1. monoclinic NbTe2 (C2/m), Cd substituting for Nb (site 2 of 2), 1 in 9: optB88-vdW DOS near EF (about ±0.4 eV) 0.555 states/eV per atom
2. Co5Te6 (R-3), (10-11) surface, 10.8 Å film: PBEsol+DMFT largest persistent d-electron local moment in the paramagnet 0.644 Bohr magnetons, largest instantaneous d-electron local moment 1.479 Bohr magnetons, quasiparticle mass renormalisation 1.666
3. Zn5Cd5S8Se2 (Cm, monoclinic), bismuth on the selenium site (site 2 of 2), substitution level 1/4: DFT-LDA (remark: doubtful) total spin magnetic moment of the cell 0.333 Bohr magnetons, largest atomic spin magnetic moment 0.163 Bohr magnetons
4. Al8CuAgW2 (P312, trigonal), neutral tungsten vacancy (next to 9 Al and 3 Cu), 36-atom host supercell: r²SCAN DOS near EF (about ±0.4 eV) 0.455 states/eV per atom
5. Ta6WC7 (P-1): optPBE-vdW DOS near EF (about ±0.4 eV) 0.347 states/eV per atom
6. Zr2Hf5N7 (I4/mmm, tetragonal), carbon on the nitrogen site (site 2 of 4), x_C = 14.3%: HSE DOS near EF (about ±0.4 eV) 0.242 states/eV per atom
7. Bi2PdY6(10-10) slab (P-62m, hexagonal), slab thickness = 14.5 Å: SOGGA DOS near EF (about ±0.2 eV) 1.344 states/eV per atom
8. inverse spinel nickel aluminate (Imma, orthorhombic), neutral aluminum vacancy (4-fold site), 28-atom host supercell: SCAN+rVV10 total spin magnetic moment of the cell 4.999 Bohr magnetons, largest atomic spin magnetic moment 1.221 Bohr magnetons
9. Ga2Te2BrI (Cm), neutral Br vacancy, 36-atom cell: r²SCAN+D3(BJ) total spin magnetic moment of the cell 1 Bohr magnetons, largest atomic spin magnetic moment 0.272 Bohr magnetons
10. Ag3Ca3AsSb2 (P-62m, hexagonal): SCAN+rVV10 formation enthalpy -0.78 eV per atom
11. M-type yttrium tantalate: r²SCAN+rVV10 volume 12.1 Å^3/atom; vs measured: YTaO4 (P2/c): volume 12.21 Å³/atom (diffraction)
12. Mo2VTiO10 (P4, tetragonal), tungsten on the molybdenum site, substitution level 1/4: HSE (remark: doubtful) theoretical largest Eg near the Fermi energy 2.760 eV
13. Fe2Co3Pt (P-3m1), neutral Co vacancy (14-fold site), 36-atom cell: GGA-PBEsol DOS near EF (about ±0.4 eV) 0.968 states/eV per atom, spin polarization near EF -44.50 %, total spin magnetic moment of the cell 62.74 Bohr magnetons, largest atomic spin magnetic moment 2.751 Bohr magnetons
14. AlPd2 (Pnma, orthorhombic): r²SCAN+rVV10 DOS near EF (about ±0.4 eV) 0.352 states/eV per atom
15. Sr2MoWO8 (I-4m2): HSE formation enthalpy -2.63 eV per atom
16. Cu4RhMg5 (P4/mmm, tetragonal), neutral magnesium vacancy (site 3 of 3), 40-atom host supercell: HSE DOS near EF (about ±0.4 eV) 0.266 states/eV per atom